DFT results

According to RPBE, the (100) surface of epsilon-Ag3Sn (Pmmn) (7.3 Å film) has a near-Fermi-level density of states (DOS, window half-width ≈ 0.2 eV) of 0.317 states/eV per atom.
According to PBEsol, monoclinic Pt3PdGeSi3 (Pm) has a cell length a of 5.600 Å, a b of 3.606 Å and a unit-cell edge length c of 5.992 Å.
In the lab, bulk CdS (P63mc) shows a band gap of 2.4 eV (bulk). According to HSE06@PBE, wurtzite cadmium(II) sulfide(11-20) (P63mc) (film 10.3 angstroms in thickness) has a theoretical Eg^dir of 2.671 eV.
According to PBE, monoclinic La3YO6 (Pm) has a cell length a of 6.120 Å, a b of 3.905 Å and a unit-cell edge length c of 6.696 Å.
According to PBE, substitutional niobium on the tungsten site in orthorhombic ZrTa2WC4 (Cmmm) (1 out of 4) has a cell length a of 6.373 Å, a b of 9.015 Å, a unit-cell edge length c of 3.188 Å, a ⟨dNN⟩ (dopant site, 6-fold coordination) of 2.228 Å and a volumetric strain based on volume per atom of 0.484 %.
When Mo2CoS4 (C2/m) is measured, a = 13.091, b = 3.277, c = 5.897 Å (diffraction, on the paper's own axes). According to PBE, Mo2CoS4 (C2/m) has a cell length a of 12.39 Å, a b of 3.201 Å, a unit-cell edge length c of 5.920 Å, a density of 5.904 g/cm³, a mean nearest-neighbor separation of 2.332 Å and a β (conventional cell) of 114.8 deg.
According to PBE, monoclinic GeSiO4(001) (P21/c) (film 9.4 angstroms in thickness) has an ionisation energy of 7.12 eV.
According to PBEsol, a (001) film of PtCu4 (about 13 Å thick ({110} on the underlying cubic axes)) has a near-Fermi-level density of states (DOS, window half-width ≈ 0.2 eV) of 0.416 states/eV per atom.
According to rVV10, the (10-10) surface of MgZnSe2 (P63mc) (10.6 Å film) has a theoretical band gap of 1.34 eV.
At the r²SCAN level, trigonal SrCd2Sb2(11-20) (P-3m1) (film 7.1 angstroms in thickness) shows an ionisation energy of 4.11 eV.
At the vdW-DF-cx level, the (001) surface of InGaBi2 (P-4m2) (19.1 Å film) (remark: doubtful: it includes the strain energy of another functional's geometry) shows a surface energy γ of 0.44 J/m2.
At the r²SCAN level, orthorhombic W2MoSi6(001) (C222) (film 19.8 angstroms in thickness) shows a mean nearest-neighbor separation of 2.516 Å, a height difference between the highest and lowest nuclei in the film of 17.68 Å and a minimum nearest-neighbour distance of 2.432 Å.